DFT results

Crystal; Symmetry; Method; Result; lab value
PbSrBa; Pnma, no. 62; DFT (r2SCAN); calculated least direct gap with spin-orbit coupling 0.19 eV; -
Al4Mg8Ba; I4/mmm, no. 139; DFT (r2SCAN); "electrons per atom (filled shells, Ba 5p) 6.0; band centre from the Fermi level (filled shells, Ba 5p) -13.70 eV; electrons per atom (filled shells, Al 3p) 3.2; band centre from the Fermi level (filled shells, Al 3p) -2.78 eV"; -
PuCu2LaO2S2; P4mm, no. 99; DFT (r2SCAN); "mean Bader basin volume (La) 18.8 Å³; mean Bader basin volume (Cu) 12.5 Å³; mean Bader basin volume (Pu) 18.6 Å³; mean Bader basin volume (O) 12.2 Å³; mean Bader basin volume (S) 22.2 Å³"; -
Gd2S3-type Sc2O3; Pnma; r²SCAN+SOC; r2SCAN gap with the coupling 2.88 eV; Sc2O3 (cubic, Ia-3): band gap = 6.0 eV
Ga4Zn3Ba; P4/mmm, no. 123; DFT (r2SCAN); "mean Bader basin volume (Ba) 25.6 Å³; mean Bader basin volume (Zn) 18.3 Å³; mean Bader basin volume (Ga) 20.2 Å³"; -
Na2C6O6S2Cl4·2H2O; P2_1/c, no. 14; hybrid DFT (HSE06); calculated band gap 3.88 eV; -
Zr6Sb2As; Amm2; DFT (r2SCAN); "wavelength (dip in reflectance) 420 nm; reflectance (dip in reflectance) 38 %"; -
CsSbPoO6; Imma, no. 74; DFT (r2SCAN); "nearest neighbours (Sb–O) 1.95 Å; nearest neighbours (Po–O) 2.03 Å; nearest neighbours (Cs–O) 3.16 Å"; -
PtSmAs; P6_3/mmc, no. 194; DFT (r2SCAN); "mean Bader charge (Sm) 1.74 e; mean Bader charge (Pt) -1.10 e; mean Bader charge (As) -0.64 e"; -
Ga3Ca2Ge; Cm, no. 8; DFT (r2SCAN); "mean Bader basin volume (Ca) 14.4 Å³; mean Bader basin volume (Ga) 23.5 Å³; mean Bader basin volume (Ge) 27.7 Å³"; -
Nb2Rh2GaBi; I-42d; DFT (r2SCAN); "energy above hull 49 meV/atom; cohesive energy 5.24 eV/atom; density 9.68 g/cm³; formation energy with spin-orbit coupling -0.408 eV/atom"; -
In2AuCa3; P4/mmm, no. 123; DFT (r2SCAN); "mean Bader basin volume (Ca) 15.0 Å³; mean Bader basin volume (Au) 35.9 Å³; mean Bader basin volume (In) 39.5 Å³"; -
Fe2Cs4O5; C2/c, no. 15; r²SCAN+U; "shear modulus 13.7 GPa; Young's modulus 36.3 GPa; Poisson ratio 0.33; density 4.83 g/cm³; hydrostatic bulk modulus 35.1 GPa; universal anisotropy index 1.8"; -
Zr2Sc3N4; C2/m, no. 12; DFT (r2SCAN); states at the Fermi level 0.29 per eV per atom; -
Zn2Rh5GeB2; P4/mbm, no. 127; DFT (r2SCAN); "states at the Fermi level per eV per atom of its element (Rh 4d) 0.33; states at the Fermi level per eV per atom of its element (Zn 3d) 0.004; states at the Fermi level per eV per atom of its element (Ge 4s) 0.004; states at the Fermi level per eV per atom of its element (Ge 4p) 0.11; states at the Fermi level per eV per atom of its element (B 2p) 0.076"; -
BaHfN2; I-42d; DFT (r2SCAN); "electron density of states mass 4.4 m_e; effective density of conduction states at 300 K 2.3e+20 per cm³; distance to the next conduction band 0.02 eV; hole mass 0.88 m_e; hole density of states mass 1.4 m_e; effective density of valence states at 300 K 4.4e+19 per cm³"; -
K2Mn(SO4)2·2H2O; P-1; r²SCAN+U; distance to the next valence band of its spin 0.10 eV; -
AuPdLa6; I4/mmm, no. 139; DFT (r2SCAN); states at the Fermi level 1.15 per eV per atom; -
Ba3MgGeN4; Pnna; r²SCAN shifted to the HSE06 gap; "calculated onset above band gap 0.62 eV; onset of direct absorption at 10 per μm 3.33 eV; direct absorption at 589 nm 0.00 per μm; efficiency of an ideal solar cell 0.5 μm thick by direct absorption 4.5 %"; -
BaP3NO11; P21/c; DFT (r2SCAN); "electron density of states mass 26 m_e; effective density of conduction states at 300 K 3.3e+21 per cm³; distance to the next conduction band 0.00 eV; hole density of states mass 23 m_e; effective density of valence states at 300 K 2.8e+21 per cm³; distance to the next valence band 0.00 eV"; -
GaZn5Cu; C2/c, no. 15; DFT (r2SCAN); "electrons per atom (filled shells, Cu 3d) 9.8; band centre from the Fermi level (filled shells, Cu 3d) -3.46 eV; electrons per atom (filled shells, Zn 3d) 10; band centre from the Fermi level (filled shells, Zn 3d) -7.81 eV; electrons per atom (filled shells, Ga 4s) 1.4; band centre from the Fermi level (filled shells, Ga 4s) -6.35 eV"; -
InNi2Ti2; P4/mbm, no. 127; DFT (r2SCAN); "plasma frequency 3.46 eV; rms Fermi velocity 3.55 ×10⁵ m/s; resistivity times mean free path 15.6 ×10⁻¹⁶ Ω m²; lowest plasma frequency 2.06 eV; highest plasma frequency 5.24 eV; resistivity times mean free path along best axis 7.30 ×10⁻¹⁶ Ω m²"; -
Cu3O6S; P2_1, no. 4; DFT (r2SCAN); "energy above hull 79 meV/atom; cohesive energy 4.13 eV/atom; density 4.76 g/cm³"; -
Ni5SbTe2; I4/mmm; r²SCAN+rVV10; "reflectance (450 nm) 37 %; reflectance (550 nm) 58 %; reflectance (633 nm) 62 %; reflectance (650 nm) 63 %"; -
Mn2O3F; Amm2, no. 38; r²SCAN+U; "bulk over shear modulus 1.96; longitudinal sound speed 7.12 km/s; transverse sound speed 3.92 km/s; mean sound speed 4.37 km/s; Debye temperature 596 K; minimum lattice thermal conductivity 1.7 W/(m K)"; -
Sn6Nb6Hf; P6/mmm, no. 191; DFT (r2SCAN); "field gradient Vzz (Hf) -11.0 ×10²¹ V/m²; field gradient's asymmetry (Hf) 0.00; quadrupole coupling size (Hf) 898 MHz; highest NQR line (Hf) 192 MHz; field gradient Vzz (Nb) -12.5 ×10²¹ V/m²; field gradient's asymmetry (Nb) 0.80"; -
C14H18I2N2; P2_1/c, no. 14; r²SCAN+rVV10; "quadrupole coupling size (I) 33.4 MHz; highest NQR line (I) 9.45 MHz"; -
C14H8O2; P2_1/c, no. 14; r²SCAN+rVV10; volume 9.1 Å³/atom; volume = 10.00 Å³/atom (diffraction)
Au2InSb; R-3m; DFT (r2SCAN); "colour CIELAB (L*) 91; colour CIELAB (a*) 0.00; colour CIELAB (b*) 0.00; colour CIELAB (C*) 0.00"; -
BaOsO4Br; C2/m; r²SCAN+rVV10; "energy above hull 97 meV/atom; cohesive energy 5.05 eV/atom; density 5.03 g/cm³; formation energy with spin-orbit coupling -1.660 eV/atom"; -
Pd6FeMg; P4/mmm, no. 123; DFT (r2SCAN); "log moment slope with log volume 0.33; hydrostatic bulk modulus 161 GPa"; -
Sr2CrO4; Pnma; r²SCAN+U; "electron density of states mass 0.72 m_e; effective density of conduction states at 300 K 1.5e+19 per cm³; distance to the next conduction band of its spin 0.25 eV; distance to the conduction bottom of the other spin 0.61 eV; hole mass 4.6 m_e; hole density of states mass 3.9 m_e"; -